Au$_2$Ni$_3$Y (P6/mmm), on the lattice of YNi3Cu2 / r2SCAN / magnetic moment 0.08 μ_B/atom
MgNi$_2$Ta (Fm$\bar{3}$m), on the lattice of MgTaRu2 / BEEF-vdW / magnetic moment 0.00 μ_B/atom
ordered VS$_{0.5}$Se$_{0.5}$Te (P3m1) / rVV10 / magnetic moment 0.35 μ_B/atom
CeCuGe (P6$_3$/mmc), -1.6% biaxial strain in the (0001) plane / PBEsol / magnetic moment 0.31 μ_B/atom; vs experiment: unstrained CeCuGe (P63/mmc): saturation moment per atom 0.4 μB (powder, 4.2 K, magnetization to 35 T extrapolated to zero field)